{"compound": "Zn2SiO4 phase II", "system": "Sn on the Zn site, 1/8 substitution", "method": "DFT-PBEsol", "a-axis length [angstrom]": 7.138, "c-axis length [angstrom]": 6.512, "average nearest-neighbor distance at the 4-coordinate dopant site [angstrom]": 2.271, "ΔV/V (per-atom volumes) [%]": 4.720}
{"compound": "Zn3HgSe2Te2", "space_group": "R3m, no. 160", "system": "As on the Se site (next to 1 Hg and 3 Zn), 12.5% As-doped", "method": "DFT-r2SCAN", "a-axis length [angstrom]": 4.200, "c-axis length [angstrom]": 42.38, "average nearest-neighbor distance at the 4-coordinate dopant site [angstrom]": 2.441, "ΔV/V (per-atom volumes) [%]": -0.890}
{"compound": "BaSi2", "space_group": "P4332", "system": "Rb substituting for Ba, 1 in 8", "method": "DFT-r2SCAN", "a-axis length [angstrom]": 6.737, "average nearest-neighbor distance at the 8-coordinate dopant site [angstrom]": 3.437, "ΔV/V (per-atom volumes) [%]": 0.051}
{"compound": "Cu4I3Cl", "space_group": "P-42m, no. 111", "system": "-1% biaxial strain in the (001) plane, indexed on the ordered cell", "method": "DFT-PBEsol", "a-axis length [angstrom]": 5.733}
{"compound": "Rb2NbCl6 (rubidium niobium chloride)", "space_group": "Fm-3m, no. 225", "experiment": "a = 10.074 Å (300 K, powder X-ray diffraction)", "method": "DFT-r2SCAN", "a-axis length [angstrom]": 10.07, "ρ [g cm⁻³]": 3.100, "average nearest-neighbour interatomic distance [angstrom]": 2.672, "shortest interatomic distance d_min [angstrom]": 2.417}
{"compound": "AgCd2GaSe4 (silver cadmium gallium selenide)", "space_group": "I-42m, no. 121", "method": "DFT-r2SCAN", "a-axis length [angstrom]": 6.084, "c-axis length [angstrom]": 11.60}
{"compound": "Sr2HfZrSb4 (strontium hafnium zirconium antimonide)", "space_group": "P2/m, no. 10", "method": "DFT-r2SCAN", "a-axis length [angstrom]": 7.443, "unit-cell edge length b [angstrom]": 4.296, "c-axis length [angstrom]": 7.970, "ρ [g cm⁻³]": 6.391, "average nearest-neighbour interatomic distance [angstrom]": 3.037, "average nearest-neighbor distance around Sr (CN = 6) [angstrom]": 3.301}
{"compound": "Nb12MoAl3 intermetallic", "space_group": "Pmmm, no. 47", "method": "DFT-r2SCAN", "a-axis length [angstrom]": 5.178, "unit-cell edge length b [angstrom]": 5.224, "c-axis length [angstrom]": 10.32}
{"compound": "In4P3Sb", "space_group": "Amm2, no. 38", "system": "Te on the Sb site, 1/4 substitution", "method": "DFT-r2SCAN", "a-axis length [angstrom]": 4.315, "unit-cell edge length b [angstrom]": 17.16, "c-axis length [angstrom]": 12.19, "average nearest-neighbor distance at the 4-coordinate dopant site [angstrom]": 2.889, "ΔV/V (per-atom volumes) [%]": 1.197}
{"compound": "BaTiO3", "space_group": "Amm2", "system": "Te substituting for Ti, 1 in 6", "method": "DFT-PBEsol", "a-axis length [angstrom]": 3.994, "unit-cell edge length b [angstrom]": 5.752, "c-axis length [angstrom]": 5.793, "average nearest-neighbor distance at the 6-coordinate dopant site [angstrom]": 2.154, "ΔV/V (per-atom volumes) [%]": 4.925}
{"compound": "YGaAl2 intermetallic", "space_group": "P4/mmm, no. 123", "system": "Sn on the Al site, 1/16 substitution", "method": "DFT-r2SCAN", "a-axis length [angstrom]": 4.232, "c-axis length [angstrom]": 4.323, "average nearest-neighbor distance at the 12-coordinate dopant site [angstrom]": 3.100, "ΔV/V (per-atom volumes) [%]": 1.788}
{"compound": "AlGa4As4Sb", "space_group": "R3m, no. 160", "method": "DFT-r2SCAN", "a-axis length [angstrom]": 4.077, "c-axis length [angstrom]": 49.93}